| compound | space group | case | theory | remark | result | measured |
|---|---|---|---|---|---|---|
| SiTiN | Pmn21, No. 31 | - | PET-OMat-S (machine-learned potential) | - | volume 12 Å³/atom | - |
| antimony telluride | - | 2D sheet, isotropic in-plane strain of +1.5% | LDA | - | lowest optical phonon at the zone centre (negative if imaginary) 48.75 cm⁻¹ | - |
| CdZn2SSe2 | Cm, No. 8 | uniaxially strained by -1% along [100] | PET-OMat-S (machine-learned potential) | - | volume 24 Å³/atom | - |
| MgZnSSe | P3m1 | +1.2% biaxial strain in the (0001) plane | PBEsol | - | lowest optical phonon at the zone centre (negative if imaginary) 68.83 cm⁻¹; mean electronic relative permittivity 5.540; long-wavelength refractive index (mean over directions) 2.354 | - |
| ordered Zr0.5Ti0.5O2 | I-4m2, No. 119 | uniaxially strained by -0.5% along [110] | SevenNet-l3i5 (machine-learned potential) | - | lowest optical phonon at the zone centre (negative if imaginary) -160.0 cm⁻¹ | - |
| Cu6TaNbTe8 | P-42m, No. 111 | - | PBEsol | - | lowest optical phonon at the zone centre (negative if imaginary) 37.37 cm⁻¹ | - |
| tin monophosphide | P-3m1, No. 164 | - | PBEsol | - | elastic constant C13 37.95 GPa; elastic constant C33 74.85 GPa; elastic constant C44 21.80 GPa; Poisson's ratio (Hill average) 0.340; longitudinal speed of sound in a polycrystal 3.800 km/s; transverse speed of sound in a polycrystal 1.873 km/s | - |
| nickel oxide | P4/nmm, No. 129 | - | rev-vdW-DF2 | - | bulk modulus 101 GPa | NiO (NaCl type, Fm-3m): bulk modulus = 196 GPa |
| CaMg3O8 | R-3, No. 148 | - | r2SCAN | doubtful: it includes the strain energy of another functional's geometry | formation energy -2.0 eV/atom | - |
| Sr2HfPbO6 | I4/m | on the lattice of Sr2HfRuO6 | HSE06 | - | calculated band gap 4.7 eV | - |
| ordered Mg0.2Hg0.8S | I-4m2, No. 119 | - | PET-OMat-S (machine-learned potential) | - | bulk modulus 50 GPa | - |
| hcp tin | P63/mmc, No. 194 | - | GFN1-xTB (tight binding) | - | volume 20 Å³/atom | Sn (I41/amd): volume = 27.06 Å³/atom (298 K, diffraction) |